compound	space group	system	functional	remark	result	experiment
scheelite-type YVO4	I41/a	at 1.5 GPa	TPSS	-	calculated minimum vertical band gap 2.995 eV	YVO4 (zircon, I41/amd) at ambient pressure: band gap 3.8 eV (single crystal, optical absorption and reflectance)
Mo3Se2S2Te2	Cm	-	HSE06	-	calculated minimum vertical band gap 1.744 eV; directionally averaged hole effective mass (harmonic mean) 0.910 mₑ	-
C6H22Br4N2Sn	P-1	-	DSH	-	calculated minimum vertical band gap 6.924 eV	-
SiCl2F3I	Cmce	at 0.5 GPa	r²SCANh	-	calculated minimum vertical band gap 3.224 eV	-
Na2AgTl3S6 (sodium silver thallium sulfide)	C2/m	-	PBEsol+D3(BJ)	-	calculated minimum vertical band gap 0.308 eV	-
PbSn2Mg2Te5	I4mm	+1% uniaxial strain along [110]	HSE06	-	calculated minimum vertical band gap 0.897 eV; E_strained − E_unstrained 0.971 meV atom⁻¹; uniaxial stress (tension positive) 1.013 GPa	-
Pb2Li2STeF2	P4mm	using the Ba2Li2STeF2 cell parameters	B3LYP	-	calculated minimum vertical band gap 2.279 eV; median optical transition energy E_med 5.416 eV	-
LuAgS2 (lutetium silver sulfide)	I41md	at 3 GPa	HSE06	-	calculated minimum vertical band gap 3.330 eV; directionally averaged hole effective mass (harmonic mean) 0.482 mₑ	-
Cu2ZnY2S5 (copper zinc yttrium sulfide)	Cm	-	HSE06	-	calculated minimum vertical band gap 2.273 eV	-
KBa2O6I	R-3	+1.6% uniaxial strain along [11-20]	PBEsol	doubtful: the cells may differ in a second way, such as a distortion that only some of them made, so their differences needn't come from the stated change	calculated minimum vertical band gap 3.091 eV	-
As5P	-	sheet, in-plane εxx = εyy = +1.5%	PBEsol	doubtful: the k-points may have missed a band edge, or a crossing of bands	calculated minimum vertical band gap 0.364 eV	-
Ga4CO4	Cmc21	-	HSE06@PBE	-	calculated minimum vertical band gap 4.198 eV	-
Ba2SrWO6	C2/m	-	GW (G0W0 from r²SCAN)	-	calculated minimum vertical band gap 4.701 eV	-
C5FeSe5	C2/c	-	HSE06	-	calculated minimum vertical band gap 2.419 eV; directionally averaged hole effective mass (harmonic mean) 1.072 mₑ	-
ordered ZnTe0.25S0.25Se0.5	Cm	-	HSE06@PBE	-	calculated minimum vertical band gap 1.767 eV	-
double perovskite strontium yttrium tantalate	-	at 12 GPa	DSH	-	calculated minimum vertical band gap 6.835 eV	Sr2YTaO6 (P21/c) at ambient pressure: optical gap 4.7 eV (at room temperature, from the onset of optical absorption)
Pb6SSeTe4	Cm	-1% biaxial strain in the (100) plane	WC	-	calculated minimum vertical band gap 0.505 eV	-
CaCdGe2As4	P1	-	HSE06	-	calculated minimum vertical band gap 0.728 eV; directionally averaged hole effective mass (harmonic mean) 0.229 mₑ	-
TiSi2O6	C2	-	LDA	-	calculated minimum vertical band gap 4.313 eV	-
HfTi2S6 (hafnium titanium sulfide)	C2/m	-	PBEsol	-	calculated minimum vertical band gap 0.222 eV	-
As2S2Se	R3m	(0001) biaxial strain, ε = +0.5%	HSE06+D3	-	calculated minimum vertical band gap 1.221 eV; directionally averaged hole effective mass (harmonic mean) 0.475 mₑ; E_strained − E_unstrained 0.498 meV atom⁻¹; direction-averaged in-plane stress σip (positive for tension) 0.778 GPa	-
C2N4O4Te3	C2/c	-1.2% uniaxial deformation along [010]	r²SCAN+D3(BJ)	-	calculated minimum vertical band gap 0.726 eV	-
ordered MgS0.25Se0.75	Amm2	(001) biaxial strain, ε = +3.6%	LDA	-	calculated minimum vertical band gap 2.188 eV	-
post-aragonite calcium carbonate	-	at 2 GPa	HSE06	-	calculated minimum vertical band gap 6.429 eV	-